Computed values

When AlCu (space group P4/mmm) (-1% biaxial strain in the (110) plane) is calculated with GGA-PBE, the lattice parameter along the a axis is 2.855 Å, the unit cell dimension c is 3.255 Å, the mass per unit volume is 5.667 g cm⁻³, the average nearest-neighbor distance is 2.581 Å, the distance from copper to the closest atom in its first coordination shell is 2.581 Å and the distance from Cu to its farthest first-shell neighbor is 2.855 Å. When unstrained AlCu (η, C2/m) is measured, the density is 5.31 g/cm³. When LiCaN (space group Pnma, #62) (+2% biaxial strain in the (001) plane) is calculated with GGA-PBEsol (remark: without LO-TO splitting), the ω_max(Γ) is 602 cm⁻¹. We ran r²SCAN on magnesium titanium trioxide (MgTiO3) (space group R3m, #160) and found that its E_form is -2.93 eV per atom. In experiments on MgTiO3 (trigonal, R-3), the formation enthalpy is -1572.6 kJ/mol, or -3.2598 eV/atom (298 K). When CoZn5O6 (space group P3m1, #156) (+1% biaxial strain in the (0001) plane) is calculated with GGA-PBEsol, the lattice parameter along the a axis is 3.255 Å, the unit cell dimension c is 15.53 Å, the mass per unit volume is 5.614 g cm⁻³, the average nearest-neighbor distance is 1.971 Å, the distance from cobalt to the closest atom in its first coordination shell is 1.951 Å and the distance from Co to its farthest first-shell neighbor is 1.966 Å. We ran GGA-PBE on ZrSn3S8 (space group R-3m, #166) (+1.6% uniaxial strain along [0001]) (remark: without LO-TO splitting) and found that its ω_max(Γ) is 313 cm⁻¹. We ran PET-OMat-S (machine-learned potential) on Fe2CoPt2 (space group I4mm) and found that its volume is 13.3 Å3/atom. We ran GGA-PBE on InPb3 (space group Fm-3m, #225) (remark: doubtful) and found that its average Fermi velocity is 8.888 10⁵ m/s. We ran GFN1-xTB (tight binding) on InGa4AlAs6 (space group Cm, #8) and found that its softest optical mode frequency at q = 0 (negative if unstable) is 26.58 cm⁻¹. We ran rev-vdW-DF2 on Mo4S3Se4Te (space group P3m1) and found that its volume is 20.0 Å3/atom. We ran optB88-vdW on Ti2CN (space group R-3m, #166) (+2.25% shear strain between [0001] and [11-20]) and found that its density of states within about 0.2 eV of the Fermi energy is 0.341 states/eV per atom and its average Fermi velocity is 5.784 10⁵ m/s. When TaSi2C3 (space group Imm2, #44) (+3% biaxial strain in the (001) plane, other dimensions held) is calculated with rev-vdW-DF2, the calculated VBM–CBM gap is 0.00 eV. We ran LDA on Ta3Si4As2 (space group C222) (remark: doubtful: it includes the strain energy of another functional's geometry) and found that its E_form is -0.41 eV per atom. We ran r2SCAN+rVV10 on Sn3GeSe4 (space group Pm) (-0.5% biaxial strain in the (001) plane) and found that its distance from Sn to its farthest first-shell neighbor is 2.800 Å and its ε⊥ (normal to the (001) plane) is 0.224 %. We ran PBE+D3(BJ) on NbW2MoSe8 (space group Pmm2) (+3% uniaxial strain along [001], other dimensions held) (remark: doubtful) and found that its density of states within about 0.4 eV of the Fermi energy is 0.263 states/eV per atom. We ran GGA-PBE on WSiC2 (space group P3m1) (+2.4% biaxial strain in the (10-10) plane) and found that its density of states within about 0.2 eV of the Fermi energy is 0.362 states/eV per atom, its ΔE vs. the undeformed cell is 19.65 meV atom⁻¹ and its average of the two in-plane principal stresses (tension taken as positive) is 11.01 GPa. We ran GGA-PBEsol on rock-salt zinc monosulfide and found that its volume is 15.8 Å3/atom. As measured, ZnS (10-layer polytype, P63mc) has a volume of 19.76 Å³/atom (diffraction). We ran GGA-PBE on MoSiC2 (space group P3m1, #156) (+2.4% biaxial strain in the (0001) plane) and found that its lattice parameter along the a axis is 3.193 Å, its unit cell dimension c is 5.503 Å, its mass per unit volume is 5.060 g cm⁻³, its average nearest-neighbor distance is 1.960 Å, its distance from carbon to the closest atom in its first coordination shell is 1.927 Å and its distance from C to its farthest first-shell neighbor is 2.113 Å. We ran GGA-PBE on Sc4N3F3 (space group C2, #5) and found that its calculated direct band gap is 2.179 eV. We ran r²SCAN on caesium iodide (CsI) (space group Fm-3m, #225) (-3% biaxial strain in the (001) plane) and found that its hole conductivity effective mass (directional harmonic mean) is 1.153 mₑ, its ΔE vs. the undeformed cell is 10.44 meV atom⁻¹ and its average of the two in-plane principal stresses (tension taken as positive) is -0.997 GPa. When ScInAl2N4 (space group I-4) (-1% biaxial strain in the (001) plane) is calculated with GGA-PBE, the ΔE vs. the undeformed cell is 1.484 meV atom⁻¹ and the average of the two in-plane principal stresses (tension taken as positive) is -1.812 GPa. When CsCl-type AgLa (+1% biaxial strain in the (001) plane) is calculated with GGA-PBE, the density of states within about 0.2 eV of the Fermi energy is 1.100 states/eV per atom, the average Fermi velocity is 4.384 10⁵ m/s, the ΔE vs. the undeformed cell is 0.499 meV atom⁻¹ and the average of the two in-plane principal stresses (tension taken as positive) is 0.238 GPa. We ran AM05 on NbPtSi2 (space group Pmmm, #47) and found that its calculated VBM–CBM gap is 0.00 eV. When CsRbO (space group F-43m, #216) is calculated with r²SCAN, the hole conductivity effective mass (directional harmonic mean) is 2.695 mₑ. We ran PET-MAD-S 1.6+D3(BJ) (machine-learned potential) on Ru4GeSi3 (space group R3, #146) (+1.2% biaxial strain in the (11-20) plane) and found that its ΔE vs. the undeformed cell is 3.562 meV atom⁻¹ and its average of the two in-plane principal stresses (tension taken as positive) is 3.530 GPa.